Computed values

TiMoPd4 in C2/m; r2SCAN meta-GGA; electronic DOS in a window of about ±0.2 eV centered on the Fermi energy 0.662 states/eV per atom; G_VRH 84.17 GPa; VRH Young's modulus 222.9 GPa; ν (Hill average) 0.324; longitudinal sound speed in the polycrystalline material 5.525 km s⁻¹; transverse wave speed cT in a polycrystalline solid 2.818 km s⁻¹
Ag₅Si in Amm2, orthorhombic; DFT (PBEsol); E_f 0.09 eV/atom
AuTlI₄ in C2/m, monoclinic, at 1 GPa; DFT-LDA; volume 34.3 Å³ per atom
K2ZnSe2 in Ibam; PET-OMat-S (machine-learned potential); E_f -1.05 eV/atom
CsCl-type ZnO; SCAN+rVV10; electronic DOS in a window of about ±0.2 eV centered on the Fermi energy 0.055 states/eV per atom
V₄Fe₂NiPtSn₄ in I4̄, tetragonal, on the lattice of Nb4Fe2NiPtSn4; TASK; theoretical direct band gap 0.785 eV
CuFeBr₂I₂ in P1, triclinic, +2% biaxial strain in the (001) plane, other dimensions held; HSE06 hybrid DFT; net magnetic moment μ 0.00 μB/atom
BaMgAsH in P4/nmm, tetragonal; HSE06 hybrid DFT; theoretical band gap Eg 2.00 eV
MgCoPt₂B in P4/mmm, tetragonal; DFT-LDA; E_f -0.40 eV/atom
In₆AlSb₇ in R3, rhombohedral; DFT-LDA; E_f -0.10 eV/atom
C₁₀H₂F₄O₂S in P1̄, triclinic, at 4 GPa; r2SCAN+D3(BJ); volume 9.8 Å³ per atom; vs measured: C10H2F4O2S (P-1) at ambient pressure: volume = 11.88 Å³/atom (120 K, diffraction)
NbVF₆ in Fm3̄m, cubic; SCAN (remark: not the ground state); electronic DOS in a window of about ±0.2 eV centered on the Fermi energy 0.853 states/eV per atom; spin polarization near EF -98.71 %; maximum atom-resolved spin moment 2.498 μB
CrC in Fm3̄m, cubic, -3% biaxial strain in the (001) plane, other dimensions held; DFT (PBEsol); mean nearest-neighbour distance 1.956 Å; smallest first-neighbour distance of carbon 1.956 Å; longest C bond length in the first coordination shell 2.016 Å
NiAs-type MgTe in P6₃/mmc, hexagonal, +1% uniaxial strain along [1-100], other dimensions held; r2SCAN meta-GGA; me* 0.29 mₑ
NaTaO3 in Pm-3m, on the lattice of NaUO3; TASK (remark: doubtful); orientationally averaged effective hole mass (harmonic average) 1.870 mₑ
TiNbMo₁₄ in Cmmm, orthorhombic, +3% uniaxial strain along [001]; r2SCAN meta-GGA; longest Ti bond length in the first coordination shell 2.823 Å; average Poisson strain -0.905 %
chalcopyrite MgSiN₂, -2.4% biaxial strain in the (001) plane; LAK; volume 10.4 Å³ per atom
ordered Cd₀.₇₅Hg₀.₂₅S₀.₇₅Se₀.₂₅ in P4/mmm, tetragonal; DFT-LDA; R(589 nm) 31.28 %; n(589 nm) 3.514; n(193 nm) 1.239; absorption index k at 193 nm 1.965
Sr₂Au₂CoO₂Se₂ in I4/mmm, tetragonal; r2SCAN-L; electronic DOS in a window of about ±0.2 eV centered on the Fermi energy 0.227 states/eV per atom; spin polarization near EF -68.42 %; maximum atom-resolved spin moment 2.112 μB
Ta₂Sn in P6₃/mmc, hexagonal; HSE06 hybrid DFT; theoretical band gap Eg 0.00 eV
MoIr3 in P63/mmc, -1.5% uniaxial strain along [1-100]; r2SCAN meta-GGA; volume 14.3 Å³ per atom; vs measured: unstrained MoIr3 (P63/mmc): volume = 14.29 Å³/atom (diffraction)
ThSeF₂ in Pmmn, orthorhombic, on the lattice of ThSF2; DFT (PBEsol) (remark: doubtful); me* 1.47 mₑ
SrLaFeSnO₆ in Pc, monoclinic; PBEsol+DMFT (remark: not the ground state); maximum long-time d-shell magnetic moment in the paramagnetic phase 4.698 μB; maximum instantaneous local moment of a d shell 4.726 μB
Hf6ZnAl5 in Cmmm; DFT (PBEsol); volume 18.1 Å³ per atom